[r2SCAN+rVV10] monoclinic CsIn2GaTh3Te3 [C2/m]: volume per atom = 36 Å³/atom
[r2SCAN+rVV10] orthorhombic Al4O3 [Pmc2_1]: crystal density = 3.13 g/cc, cohesive energy = 5.64 eV per atom, N(E_F) = 0.151 per eV per atom
[an optimally tuned hybrid with spin-orbit coupling] monoclinic Bi3SbS6 [P2_1/m]: calculated E_g = 1.2 eV
[r2SCANh] triclinic BiRhTi4Sn14O40 [P1]: calculated E_g = 1.7 eV
[DFT (r2SCAN)] tetragonal Mn16Ni3ZnBi8 [P422]: volume per atom = 20 Å³/atom
[a fit to the RPA's screening (on r2SCAN's bands)] tetragonal CdZnGe2N4 [I-4]: screening wavenumber = 1.41 Å⁻¹
[DFT (r2SCAN)] monoclinic Li2Ba2SrCaSi2N6 [Cc]: calculated E_g = 2.3 eV
[DFT (r2SCAN)] hexagonal Ni2TiGe [P6_3/mmc]: volume per atom = 13 Å³/atom
[r2SCAN+rVV10] orthorhombic ordered Mg0.5Zn0.5Se [Pna2_1]: volume per atom = 24 Å³/atom
[DFT (r2SCAN)] tetragonal VRe2 [I4/mmm], (103) face: γ_surf = 3.3 J/m²
[r2SCANh] Sr7PdSn8O24 [P4mm]: formation enthalpy = -2.3 eV per atom
[DFT (r2SCAN)] orthorhombic Mn2Fe3GeSi2 [Cmcm]: net magnetic moment μ = 1.5 μB per atom
[DFT (r2SCAN)] tetragonal SmAgTiO4 [P-42_1m]: crystal density = 6.83 g/cc, energy relative to competing phases = 73 meV atom⁻¹
[r2SCAN+rVV10] triclinic KNa7(C2O4)4 [P1], (001) face: γ_surf = 0.4 J/m²
[r2SCAN+U] triclinic LiSr2CuGa2Te2O12 [P-1]: calculated direct gap E_g^dir = 1.14 eV
[DFT (r2SCAN)] tetragonal SrRuGe3 [I4mm], (101) face: γ_surf = 1.0 J/m²
[r2SCAN+rVV10] tetragonal LaCo2B2C [I4/mmm]: net magnetic moment μ = 0.0 μB per atom
[DFT (r2SCAN)] trigonal Cr3SnC6SbTe2 [P3m1] (remark: the magnetic order is undecided): largest local moment = 3.74 μ_B, saturation magnetic polarisation J_s = 0.11 T, magnitude of the spin polarisation P at the Fermi energy = 2 %, E(lowest non-FM order) − E(FM) = -110 meV per magnetic atom
[a Pourbaix diagram (r2SCAN, with tabulated energies of ions and oxides)] monoclinic Ca4Tc5O20 [C2/c], pH: 7: Gibbs free energy relative to the stable Pourbaix phases at 1.23 V and pH 7 = 0.24 eV per atom, fraction of non-O, non-H atoms dissolved or released as gas at pH 7 and 1.23 V = 100 %, volume ratio of oxygen-containing solid products to the parent phase at pH 7 and 1.23 V = 0.0
[r2SCAN+rVV10] orthorhombic Zn3AsTe2 [Pbca], (110) face (remark: perhaps lowered by a distortion): γ_surf = 0.5 J/m²
[DFT (r2SCAN)] orthorhombic HfTiWC3 [Imm2]: crystal density = 11.34 g/cc, energy relative to competing phases = 98 meV atom⁻¹, cohesive energy = 7.65 eV per atom, N(E_F) = 0.29 per eV per atom
[DFT-PBEsol] orthorhombic Cs2Pd3S4 [Fmmm]: volume per atom = 26 Å³/atom; vs experiment: Cs2Pd3S4 (C2/m): volume = 25.94 Å³/atom (diffraction)
[DFT (r2SCAN)] orthorhombic CaPt [Pnma]: incompressibility = 66 GPa
[r2SCAN+rVV10] Pd3PtInAl [Pmn21]: modulus of rigidity = 46 GPa, elastic modulus (E) = 128 GPa